According to TPSS, a (112̄0) slab of CaPbTe₂ (space group R3̄m) (9.0 Å thick film) has a conduction band minimum below the vacuum level of 3.1 eV. At the DFT (PBEsol) level, a (112̄0) slab of Ca₂N (space group R3̄m) (8.9 Å thick film) shows a surface energy per unit area of 0.9 J/m2. At the DFT-LDA level, L12 Ni₃Fe shows a magnetic moment per atom of 1.2 μB per atom. Experimentally, it has a saturation moment per atom of 1.22 μB (single crystal, 300 K, atomically ordered, volume magnetization). At the DFT (PBEsol) level, a (010) slab of Hf₂TiC₃ (space group Cmmm) (6.8 Å thick film) shows an average DOS within approximately ±0.2 eV of the Fermi level of 0.236 states/eV per atom. According to LAK, ScInO₃ (space group R3c) has a formation enthalpy of -2.9 eV per atom. At the rev-vdW-DF2 level, the neutral Se vacancy in GeSb₂SeTe₃ (space group R3m) (28 atoms per supercell, pure elements as reference) shows a ΔEf of 1.6 eV. At the DFT (PBE) level, a (112̄0) slab of Al₂NP (space group R3m) (5.2 Å thick film) shows a conduction band minimum below the vacuum level of 4.5 eV. At the DFT (PBE) level, a Sb-for-Ge substitution in a sheet of GeTe (5.56% Sb substitution) shows a work function of 3.5 eV. At the PET-MAD-S 1.6 (machine-learned potential) level, CsLaCdN₂ (space group Cmc2₁) shows a volume of 21 Å^3/atom. According to DFT (PBEsol), a neutral W-on-Nb antisite in Nb3WC4 (space group Pm-3m) (32-atom cell, from the pure elements) has a ΔEf of 1.7 eV. At the DFT (PBEsol) level, Ga substituting for Si in Ni2SiO4 (space group Fd-3m) (25% Ga) shows a cell parameter a of 8.061 Å, an average of the 4 shortest interatomic distances from the doping site of 1.869 Å and a volumetric strain based on volume per atom of 1.496 %. According to DFT (PBE), As substituting for Sn in SnSi3 (space group C2/m) (1 in 8) has an average DOS within approximately ±0.4 eV of the Fermi level of 0.203 states/eV per atom. At the SevenNet-l3i5 (machine-learned potential) level, a Sb-for-Sn substitution (site 2 of 2) in SnGe₂ (space group P3m1) (1 out of 8) shows a substitution energy E_sub of 0.4 eV. At the DFT (PBE) level, CdPb₃Sn₂S₆ (space group Pm) shows an enthalpy of mixing ΔH_mix from the P21/m end members Pb₂SnS₃ and Cd₂SnS₃ of 12.83 meV per atom. According to HSE03, a (100) slab of Li₃AgCl₃Br (space group I4mm) (5.2 Å thick film) has an ionisation energy of 7.2 eV. At the DFT (PBE) level, LiGaVS₄ (space group Imma) shows a magnetic moment per atom of 0.1 μB per atom. According to revTPSS, the neutral O vacancy (site 4 of 6) in ordered Hf₀.₂₅Zr₀.₇₅O₂ (space group Amm2) (24 atoms per supercell, pure elements as reference) (remark: doubtful: it includes the strain energy of another functional's geometry) has a ΔEf of 5.9 eV. According to DFT-LDA, the (001) surface of Te (space group Pm-3m) (6.4 Å film) has a work function of 4.9 eV. Experimentally, Te (A8, P3121) has a work function of 4.73 eV (thermionic). According to DFT (PBE), a (112̄0) slab of In₂Ga₂AlAs₅ (space group R3m) (6.3 Å thick film) has a surface energy per unit area of 0.5 J/m2. According to DFT (PBE), Hf₅Si₃ (space group P6₃/mcm) has a cell parameter a of 7.886 Å and a unit-cell parameter c of 5.503 Å. Experiment gives Hf5Si3 (P63/mcm) a = 7.89, c = 5.55 Å (Mn5Si3 type). At the DFT (PBEsol) level, FeB-type TiSi (space group Pnma) shows a cell parameter a of 6.456 Å, a lattice parameter b of 3.620 Å, a unit-cell parameter c of 4.962 Å, a volumetric mass density of 4.351 g cm⁻³, a ⟨dNN⟩ of 2.467 Å and a minimum atomic pair distance r_min of 2.390 Å. In experiments on it, a = 6.55, b = 3.64, c = 4.99 Å (published cell of synthetic TiSi, on the paper's own axes) and the density is 4.32 g/cm³ (orthorhombic, theoretical density). At the HSE06@PBE level, a (112̄0) slab of ordered Mg₀.₅Zn₀.₅Te (space group R3m) (4.4 Å thick film) shows a conduction band minimum below the vacuum level of 2.8 eV. At the DFT (PBEsol) level, Al₃P₂As (space group Imm2) shows a volume of 21 Å^3/atom. According to DFT (PBEsol), a (110) slab of zinc blende BN (11.5 Å thick film) has a surface energy per unit area of 3.2 J/m2. According to RPBE, the (0001) surface of CoIr2 (space group P-3m1) (19.1 Å film) has a magnetic moment per atom of 0.6 μB per atom. At the DFT (PBE) level, the (010) surface of AgBiS (space group Pnma) (6.6 Å film) shows a calculated band-gap energy of 0.5 eV. According to PET-MAD-S 1.6 (machine-learned potential), Mg₄CuAu₃Sn₄ (space group P4̄3m) has a transverse elastic wave velocity in the polycrystal of 2.113 km/s and a Debye temperature ΘD from the average sound velocity of 251.7 K. According to rev-vdW-DF2, a (111) thin film of PdAl₂ (approx. thickness 14 Å, Ge instead of the outermost Al) (remark: doubtful) has an average DOS within approximately ±0.2 eV of the Fermi level of 0.439 states/eV per atom. At the DFT-LDA level, Ni₆AlSi (space group P4/mmm) (remark: doubtful) shows an average DOS within approximately ±0.4 eV of the Fermi level of 0.697 states/eV per atom. At the DFT (PBEsol) level, GaAl₅AsP₅ (space group Pmm2) shows a hole conductivity effective mass (directional harmonic mean) of 0.320 mₑ. At the DFT (PBE) level, a (001) slab of FeSb₂ (space group Pnnm) (8.3 Å thick film) shows a surface energy per unit area of 1.0 J/m2. According to DFT (r2SCAN), an Al-for-Ga substitution in InGaSe₃ (space group R32) (1 out of 6) has a substitution energy E_sub of -1.1 eV.